DFT results

M11 predicts that the Ir_{Sb} defect (5-fold site) in Sb2AsS2 (C2/m, No. 12) (1 in 12) has a calculated largest gap near EF of 4.868 eV and a calculated energy separation between the highest filled and lowest empty states of 4.868 eV. hybrid DFT (HSE06) gives ordered MoS0.25Se1.25Te0.5 (P1, No. 1) a calculated largest gap near EF of 1.105 eV and a calculated energy separation between the highest filled and lowest empty states of 1.105 eV. B3LYP predicts that the Sn_{As} defect in chalcopyrite magnesium silicon arsenide (5% Sn) has a calculated largest gap near EF of 1.101 eV, a calculated energy separation between the highest filled and lowest empty states of 1.101 eV, a net spin magnetic moment per cell of 1 μ_B and a highest spin magnetic moment among all atomic sites of 0.216 μ_B. Experimentally, undoped MgSiAs2 (I-42d) has a band gap of 1.83 eV. hybrid DFT (HSE06) gives a neutral F vacancy in Fr2RbGaF6 (Fm-3m) (30-atom cell) a calculated largest gap near EF of 5.046 eV, a calculated energy separation between the highest filled and lowest empty states of 1.527 eV, a net spin magnetic moment per cell of 1 μ_B and a highest spin magnetic moment among all atomic sites of 0.135 μ_B. hybrid DFT (HSE06) gives the Se_{S}^0 defect (site 1 of 7) in ordered CdS0.875Se0.125 (P3m1, No. 156) (48-atom cell) a calculated largest gap near EF of 1.799 eV and a calculated energy separation between the highest filled and lowest empty states of 1.799 eV. DD-r2SCANH gives the v_{Mg}^0 defect in MgRbH2F (P4/mmm, No. 123) (40-atom cell) a calculated largest gap near EF of 4.040 eV, a calculated energy separation between the highest filled and lowest empty states of 0.000 eV, a net spin magnetic moment per cell of 2 μ_B and a highest spin magnetic moment among all atomic sites of 0.275 μ_B. DFT-PBEsol predicts that TiBaP2S8 (P-3, No. 147) has a calculated largest gap near EF of 0.734 eV and a calculated energy separation between the highest filled and lowest empty states of 0.734 eV. HSE12 predicts that FeFr3F6 (Fm-3m, No. 225) has a calculated largest gap near EF of 6.069 eV, a calculated energy separation between the highest filled and lowest empty states of 6.069 eV and a highest spin magnetic moment among all atomic sites of 4.309 μ_B. DFT (r2SCAN) gives the Sb_{S} defect (site 1 of 2) in a sheet of ordered MoSSe0.5Te0.5 (1 in 12) a calculated largest gap near EF of 1.243 eV and a calculated energy separation between the highest filled and lowest empty states of 0.000 eV. RS-DDH gives the Sn_{i}^0 defect in Sn2CaS5 (Pmmn, No. 59) (32-atom cell) a calculated largest gap near EF of 0.836 eV and a calculated energy separation between the highest filled and lowest empty states of 0.836 eV. GW (G0W0@PBE) gives BaNa2SiSe4 (I-42m, No. 121) a calculated largest gap near EF of 3.513 eV and a calculated energy separation between the highest filled and lowest empty states of 3.513 eV. DFT (r2SCAN) gives the Bi_{Pb} defect (site 3 of 3) in Sn2Pb3S4Se (C2, No. 5) (1 in 15) (remark: doubtful: the cells may differ in a second way, such as a distortion that only some of them made, so their differences needn't come from the stated change) a calculated largest gap near EF of 0.202 eV. DD-RSH-CAM gives I substituting for Cl in PbCO2Cl (C2/m) (1 in 8) a calculated largest gap near EF of 5.165 eV and a calculated energy separation between the highest filled and lowest empty states of 5.165 eV. DFT (LDA) gives Sb substituting for Mg (site 2 of 3) in Mg3CdZn4S8 (Cm) (1 in 6) a calculated largest gap near EF of 0.959 eV and a calculated energy separation between the highest filled and lowest empty states of 0.000 eV. hybrid DFT (HSE06) predicts that SrGe2 (Pnma) has a calculated largest gap near EF of 0.648 eV and a calculated energy separation between the highest filled and lowest empty states of 0.648 eV. hybrid DFT (HSE06) predicts that Rh4BaSO7 (R-3m, No. 166) (far pair) has a calculated largest gap near EF of 1.923 eV and a calculated energy separation between the highest filled and lowest empty states of 0.218 eV.